compound & symmetry & system & method & remark & result & experiment \\
\hline
Ag$_2$ZnGeTe$_4$ & I-4 & +2.4% [100]/[001] shear strain & r2SCAN & without LO-TO splitting & top optical phonon 215 cm-1 & - \\
Ba$_2$NbSnO$_6$ & Fm-3m & - & BEEF-vdW & - & volume 15.5 Å³/atom & - \\
MgCu$_5$ & Cmmm & constrained to the MgNi$_5$ lattice & r2SCAN & - & mean distance to the nearest neighbour 2.478 Å; mean distance from the Cu site to its 12 nearest neighbours 2.517 Å & - \\
Si2GeAl & Cm & - & HSE06 & - & density of states within about 0.2 eV of the Fermi level 0.249 states/eV per atom; mean Fermi velocity 9.634 10⁵ m/s & - \\
Al$_4$BSb$_5$ & R3m & - & r²SCAN+SOC & doubtful: it includes the strain energy of another functional's geometry & energy of formation -0.03 eV/atom & - \\
Al$_3$P$_2$Bi & P-4m2 & - & r2SCAN & - & density 4.076 g/cm³; mean distance to the nearest neighbour 2.478 Å; lattice constant a 4.076 Å; lattice constant c 17.26 Å; mean distance from the Bi site to its 4 nearest neighbours 2.666 Å & - \\
Li$_2$InGaTe$_4$ & I-4 & - & SCAN+rVV10 & doubtful & mean electron mass 0.24 m_e & - \\
SrSb & P6$_3$/mmc & constrained to the CaSb lattice & HSE06 & doubtful & density of states within about 0.2 eV of the Fermi level 0.276 states/eV per atom; mean Fermi velocity 7.705 10⁵ m/s & - \\
B3 AlAs & - & 3 GPa & PBEsol & - & Poisson's ratio (Hill average) 0.299; longitudinal speed of sound in a polycrystal 5.984 km/s; transverse speed of sound in a polycrystal 3.205 km/s; elastic Debye temperature 380.0 K & AlAs (F-43m) at ambient pressure: longitudinal speed of sound = 5.7 km/s (approximate, derived from GaAs/AlAs superlattice line frequencies with elastic model, along growth axis, Raman folded acoustic phonons); AlAs (sphalerite, F-43m) at ambient pressure: Debye temperature = 417 K; AlAs (zincblende, F-43m) at ambient pressure: Poisson's ratio = 0.3 \\
Pt$_3$In & Cmmm & - & LDA & - & volume 15.8 Å³/atom & Pt3In (Pm-3m): volume = 15.86 Å³/atom (diffraction) \\
MgCd$_3$S$_2$Se$_2$ & R3m & +2% (0001) biaxial strain, out-of-plane dimension fixed & HSE06 & - & calculated smallest direct gap 1.278 eV; energy relative to the unstrained cell 8.567 meV/atom; mean in-plane stress, positive in tension 3.131 GPa & - \\
KAgO & P4/nmm & - & SevenNet-l3i5 (machine-learned potential) & - & lowest optical phonon at the zone centre (negative if imaginary) -66.64 cm⁻¹ & - \\
CdZn$_2$HgSe$_3$Te & Cm & - & PET-OMAD-S (machine-learned potential) & - & volume 26.7 Å³/atom & - \\
LuSc$_3$C$_2$F$_4$ & Cm & - & rVV10 & - & energy of formation -2.52 eV/atom & - \\
antiperovskite Sc$_3$TlC & - & - & PET-OMAD-S (machine-learned potential) & - & longitudinal speed of sound in a polycrystal 5.690 km/s; transverse speed of sound in a polycrystal 3.562 km/s; elastic Debye temperature 444.0 K & - \\
Ti2HfSb & P4/mmm & - & LDA & without LO-TO splitting & top optical phonon 228 cm-1 & - \\